Computed values

At the PBEsol level, Mg$_2$CdZnO$_4$ in Pm, #6 shows a calculated lowest direct band-gap energy E$_{dir}$ of 1.090 eV.

According to HSE06@PBE, a 2D slab of SnBi$_2$Te$_4$ has an ionization potential of 5.1 eV.

According to r2SCAN, In2TeS in Fmmm (+1.6% biaxial strain in the (001) plane) has an E$_{strain}$ of 2.517 meV/atom and an average in-plane stress (tensile positive) of 0.839 GPa.

According to optB88-vdW, Y$_4$AlN$_5$ in R$\bar{3}$m, #166 (remark: doubtful: it includes the strain energy of another functional's geometry) has a formation energy from the elements of -2.0 eV/atom.

According to AM05, CaAl$_2$HfO$_6$ in Imm2, #44 (remark: doubtful: it includes the strain energy of another functional's geometry) has a formation energy from the elements of -3.3 eV/atom.

At the PBE level, HfZr$_2$Nb$_2$N$_5$ in R3m, #160 (-1.6% equibiaxial strain in (0001)) shows a calculated E$_{gap}$ of 0.0 eV.

At the PBEsol level, HfTiSi4N8 in Pm shows a volumetric mass density of 4.525 g/cc, a ⟨d$_{NN}$⟩ of 1.767 Å, a cell length a of 7.774 Å, a cell parameter along the b axis of 3.019 Å, a cell parameter along the c axis of 7.789 Å and a conventional unit-cell parameter β of 115.2 °.

According to r2SCAN, Ag$_2$HOI in Pnma, #62 has a cell volume per atom of 21 Å³ per atom.

At the rev-vdW-DF2 level, Ge$_3$Si in R$\bar{3}$m, #166 (+1% equibiaxial strain in (0001)) shows a cell volume per atom of 23 Å³ per atom.

At the WC level, NaBr$_2$F in P4/mmm, #123 shows a formation energy from the elements of -1.4 eV/atom.

According to revPBE, CdZnIn$_4$O$_8$ in F$\bar{4}$3m, #216 (remark: doubtful: it includes the strain energy of another functional's geometry) has a formation energy from the elements of -1.3 eV/atom.

Measurements on Na3AlF6 (P21/c) find a volume of 11.75 Å³/atom (diffraction). According to r2SCAN, Na$_3$AlF$_6$ in Fm$\bar{3}$m, #225 (remark: doubtful) has a cell volume per atom of 12 Å³ per atom.

According to PET-OMAD-S (machine-learned potential), Ta$_2$NbW$_3$ in Cmmm, #65 has a K$_0$ of 227 GPa.

At the Stillinger-Weber (force field) level, HgZn$_3$Se$_2$Te$_2$ in P3m1, #156 (-3% equibiaxial strain in (0001)) shows a cell volume per atom of 26 Å³ per atom.

At the PBEsol level, Al4AsN3 in P-43m (remark: doubtful: the k-mesh, or the interpolation on it, may be too coarse) shows a Vickers hardness (empirical model) of 3.386 GPa, an isotropic aggregate V$_P$ of 6.338 km/s, a polycrystalline shear wave velocity of 2.503 km/s and a Debye temperature derived from elastic moduli of 358.8 K.

At the PBE level, Mn$_3$SnN in R$\bar{3}$m, #166 shows a cell length a of 5.556 Å, a cell parameter along the c axis of 7.071 Å, a volumetric mass density of 7.840 g/cc, a ⟨d$_{NN}$⟩ of 2.148 Å, a minimum first-shell coordination distance d$_{min}$ of N of 1.990 Å and a longest N bond length in the first coordination shell of 1.990 Å.

When unstrained BaMnO3 (P63/mmc) is measured, the ordered moment is 1.31 μB (for Mn, 1.7 K, neutron powder diffraction). According to PBEsol, 2H-BaMnO$_3$ in P6$_3$/mmc, #194 (+1% equibiaxial strain in (10$\bar{1}$0)) (remark: not the ground state) has a largest atomic spin magnetic moment of 2.704 μB, an E$_{strain}$ of 1.608 meV/atom and an average in-plane stress (tensile positive) of 2.153 GPa.

According to SevenNet-0 (machine-learned potential), Cd3ZnS2Se2 in Pm (+2.4% biaxial strain in the (001) plane) has an E$_{strain}$ of 7.444 meV/atom and an average in-plane stress (tensile positive) of 1.871 GPa.

At the r2SCAN level, PtCuAl in I4mm (at 9 GPa) shows a density of states within about 0.2 eV of the Fermi energy of 0.326 states/eV per atom and a ⟨v$_F$⟩ of 8.869 10⁵ m/s.

At the PET-OMat-S (machine-learned potential) level, HfZr5N6 in P-6m2 (-1.2% biaxial strain in the (11-20) plane) shows an E$_{strain}$ of 5.847 meV/atom and an average in-plane stress (tensile positive) of -6.348 GPa.

At the SevenNet-0 (machine-learned potential) level, Lu2S3 in R-3c (-2% uniaxial strain along [11-20]) shows a cell volume per atom of 24 Å³ per atom.

According to PBEsol, BaNiSnTe$_4$ in I$\bar{4}$, #82 (remark: doubtful: it includes the strain energy of another functional's geometry) has a formation energy from the elements of -0.5 eV/atom.

At the PBEsol level, ZrAl in P4/mmm (+0.8% uniaxial strain along [001]) shows a cell volume per atom of 19 Å³ per atom.

Measurements on unstrained Ti3C2Ge (P63/mmc) find a highest zone-centre phonon of 664 cm⁻¹ (highest Raman-active mode, A1g, Raman spectroscopy). According to MACE-MPA-0 (machine-learned potential), Ti3C2Ge in P63/mmc (-1.5% biaxial strain in the (0001) plane) (remark: without LO-TO splitting) has a maximum zone-center phonon frequency (no LO-TO splitting) of 692 cm^-1.

At the optB86b-vdW level, SrTiNi$_2$Zn in Amm2, #38 (remark: doubtful: it includes the strain energy of another functional's geometry) shows a formation energy from the elements of 0.0 eV/atom.

At the PET-OMat-S (machine-learned potential) level, Nd$_2$PtO$_4$ in Fmmm, #69 shows a cell volume per atom of 15 Å³ per atom.

According to PBEsol, ZnCdRh$_4$O$_8$ in F$\bar{4}$3m, #216 has a calculated E$_{gap}$ of 0.7 eV.

According to MACE-MPA-0 (machine-learned potential), Cd$_2$Hg$_2$Se$_3$Te in Pm, #6 has a min. optical phonon freq. at Γ (imag. as negative) of 20.81 cm^-1.

At the PBEsol level, alpha-NaFeO2-type LiInSe$_2$ (in the LiGdSe$_2$ lattice) shows a ⟨d$_{NN}$⟩ of 2.818 Å and an average of the 6 shortest interatomic distances from the In site of 2.803 Å.

As measured, MnSe (F-43m) has a band gap of 3.4 eV (film). According to HSE06, NiAs-type MnSe (+3% equibiaxial strain in (0001)) has a calculated lowest direct band-gap energy E$_{dir}$ of 2.424 eV and a largest atomic spin magnetic moment of 4.425 μB.

At the PBEsol level, cubic HfO$_2$ in Fm$\bar{3}$m, #225 shows a direction-averaged hole mass m$_h$ (harmonic mean) of 0.716 m0.

According to GFN1-xTB (tight binding), In2Ga3N5 in R3m has a min. optical phonon freq. at Γ (imag. as negative) of 48.48 cm^-1.